Simulation summary

formula	space group	system	lab value	theory	volume [Å³ per atom]
YLuP2O8	No. 119	-	-	PET-OMAD-S (machine-learned potential)	12
hcp silver	No. 194	-	volume 17.81 Å³/atom (diffraction)	PBE	18
YGa2	No. 191	at 2 GPa	YGa2 (P6/mmm) at ambient pressure: volume 21.10 Å³/atom (diffraction)	PET-OMat-S (machine-learned potential)	20
zinc blende Si0.5Ge0.5	-	-	-	CHGNet 0.3.0 (machine-learned potential)	22